Simulation summary

NbSiC2 (No. 156) by PBE → single-crystal elastic constant C33 373.6 GPa, single-crystal elastic constant C44 39.07 GPa
ScAsO4 (scandium arsenate) (No. 82) by PBEsol → single-crystal elastic constant C33 26.62 GPa, single-crystal elastic constant C44 4.62 GPa, ν (Hill average) 0.198, aggregate compressional wave velocity V_P 3.022 km s⁻¹, polycrystalline transverse sound velocity 1.854 km s⁻¹, elastic Debye temperature θ_D 215.2 K
Pd2ThGe2 (No. 139) by PBEsol → single-crystal elastic constant C33 210.4 GPa, single-crystal elastic constant C44 63.68 GPa, ν (Hill average) 0.343, aggregate compressional wave velocity V_P 4.477 km s⁻¹, polycrystalline transverse sound velocity 2.189 km s⁻¹, elastic Debye temperature θ_D 276.9 K
ordered In0.5Al0.5Sb (No. 160), lattice parameters set to InGaSb2 values by PBE → single-crystal elastic constant C33 82.39 GPa, single-crystal elastic constant C44 20.96 GPa, ν (Hill average) 0.261, aggregate compressional wave velocity V_P 3.894 km s⁻¹, polycrystalline transverse sound velocity 2.213 km s⁻¹, elastic Debye temperature θ_D 227.8 K
ordered In0.5Ga0.5N (No. 115) by PBEsol → single-crystal elastic constant C33 221.2 GPa, single-crystal elastic constant C44 104.5 GPa, ν (Hill average) 0.301, calculated Vickers hardness (empirical relation) 11.07 GPa, aggregate compressional wave velocity V_P 6.226 km s⁻¹, polycrystalline transverse sound velocity 3.322 km s⁻¹
ordered GaTe0.5Se0.5 (No. 160) by PBE+D3(BJ) → single-crystal elastic constant C33 34.29 GPa, single-crystal elastic constant C44 10.21 GPa, ν (Hill average) 0.249
alpha-quartz silica (No. 154) by PBE → single-crystal elastic constant C33 88.38 GPa, single-crystal elastic constant C44 53.43 GPa, ν (Hill average) 0.035, aggregate compressional wave velocity V_P 5.948 km s⁻¹, polycrystalline transverse sound velocity 4.128 km s⁻¹, elastic Debye temperature θ_D 562.2 K; vs experiment: C33 106.1 GPa (α (trigonal), single crystal, 298 K), C44 57.9 GPa (α-quartz, 298 K, constant electric field), Poisson's ratio 0.077 (quartz), longitudinal speed of sound 6.05 km/s (quartz, isotropic average), transverse speed of sound 4.09 km/s (295 K, Voigt-Reuss-Hill average of measured elastic constants), Debye temperature 602 K (hexagonal, from elastic constants, from elastic data)
MgO (magnesium oxide) (No. 136), lattice parameters set to ZnO values by PBEsol → single-crystal elastic constant C33 211.7 GPa, single-crystal elastic constant C44 42.40 GPa, ν (Hill average) 0.379; vs experiment: unstrained MgO (Fm-3m): Poisson's ratio 0.18 (295 K, Voigt-Reuss-Hill average of measured elastic constants)
ordered AlAs0.5P0.5 (No. 156) by LDA → single-crystal elastic constant C33 164.9 GPa, single-crystal elastic constant C44 34.00 GPa, ν (Hill average) 0.281, calculated Vickers hardness (empirical relation) 6.369 GPa, aggregate compressional wave velocity V_P 6.661 km s⁻¹, polycrystalline transverse sound velocity 3.678 km s⁻¹
PdTh2 (No. 140) by PBEsol → single-crystal elastic constant C33 118.6 GPa, single-crystal elastic constant C44 28.96 GPa, ν (Hill average) 0.382, aggregate compressional wave velocity V_P 3.177 km s⁻¹, polycrystalline transverse sound velocity 1.391 km s⁻¹, elastic Debye temperature θ_D 158.9 K
ordered AlAs0.5Sb0.5 (No. 156), lattice parameters set to Ga2AsSb values by PBEsol → single-crystal elastic constant C33 124.5 GPa, single-crystal elastic constant C44 29.14 GPa, ν (Hill average) 0.280, aggregate compressional wave velocity V_P 5.168 km s⁻¹, polycrystalline transverse sound velocity 2.857 km s⁻¹, elastic Debye temperature θ_D 321.6 K
Ga3P2Sb (No. 119) by PBE+D3 → single-crystal elastic constant C33 100.5 GPa, single-crystal elastic constant C44 48.28 GPa, ν (Hill average) 0.243, calculated Vickers hardness (empirical relation) 5.988 GPa, aggregate compressional wave velocity V_P 5.032 km s⁻¹, polycrystalline transverse sound velocity 2.931 km s⁻¹